{"formula": "MgHgZnTe3", "sg": "Pm", "xc": "SevenNet-0 (machine-learned potential)", "energy relative to the P3m1 order with 33% unlike pairs [meV/atom]": 6.242}
{"formula": "Mo2S3Se", "case": "sheet, -0.75% uniaxial strain along a shortest lattice vector", "xc": "SCAN", "mean electron effective mass [m_e]": 0.46}
{"formula": "Ge2HfZrO6", "sg": "R3m", "xc": "DFT (PBEsol)", "formation energy [eV/atom]": -2.51}
{"formula": "ordered GeTe0.25Se0.75", "sg": "No. 160", "case": "under 2 GPa", "xc": "DFT (PBEsol)", "change in volume [%]": -3.821}
{"formula": "Ruddlesden-Popper Sr2ZrO4", "sg": "I4/mmm", "case": "-2.4% uniaxial strain along [001], other dimensions held", "xc": "DFT (PBEsol)", "computed smallest direct gap [eV]": 3.116}
{"formula": "cubic perovskite CsCdF3", "sg": "No. 221", "case": "under biaxial strain of -1% in the (001) plane", "xc": "HSE06@PBE", "computed band gap [eV]": 5.31}
{"formula": "ordered NbAs0.375P0.625", "sg": "No. 8", "case": "under biaxial strain of +3% in the (001) plane", "xc": "r2SCAN meta-GGA", "volume [Å³/atom]": 17.2}
{"formula": "ordered Hf0.25Zr0.75Se2", "sg": "No. 166", "xc": "MACE-MPA-0 (machine-learned potential)", "volume [Å³/atom]": 22.1}
{"formula": "InGaSb2", "sg": "P3m1", "case": "-2% biaxial strain in the (0001) plane", "xc": "DFT (PBEsol)", "volume [Å³/atom]": 30.4}
{"formula": "ordered HfS1.5Se0.5", "case": "sheet, uniaxial ΔL/L0 = +0.75% along the in-plane direction orthogonal to a shortest lattice vector", "xc": "PET-OMat-S+D3(BJ) (machine-learned potential)", "energy relative to the unstrained cell [meV/atom]": 0.487, "uniaxial stress, positive in tension [N/m]": 0.542}
{"formula": "Li3Ni3AgO8", "sg": "R-3m", "xc": "DFT (PBE)", "net magnetic moment [μB/atom]": 0.12}
{"formula": "RbC8", "sg": "P6/mmm", "case": "+2% biaxial strain in the (0001) plane, other dimensions held", "xc": "DFT (PBE)", "density of states within about 0.2 eV of the Fermi level [states/eV per atom]": 0.249, "mean in-plane stress, positive in tension [GPa]": 11.63}
{"formula": "GeS", "sg": "No. 63", "case": "keeping the SnS lattice", "xc": "HSE06@PBE", "computed band gap [eV]": 1.83, "experiment": "unstrained GeS (orthorhombic layered alpha-GeS, Pnma): band gap 1.69 eV (0 K, optical absorption)"}
{"formula": "rocksalt RbI", "xc": "AM05", "hole mass (harmonic mean over directions) [m_e]": 1.266}
{"formula": "BaPb2Sn3O9", "sg": "No. 123", "case": "under biaxial strain of +2% in the (001) plane", "xc": "MACE-MPA-0 (machine-learned potential)", "energy relative to the unstrained cell [meV/atom]": 9.137, "mean in-plane stress, positive in tension [GPa]": 4.941}
{"formula": "VMoN2", "sg": "No. 194", "case": "keeping the MnMoN2 lattice", "xc": "DFT-LDA", "density of states within about 0.2 eV of the Fermi level [states/eV per atom]": 0.428}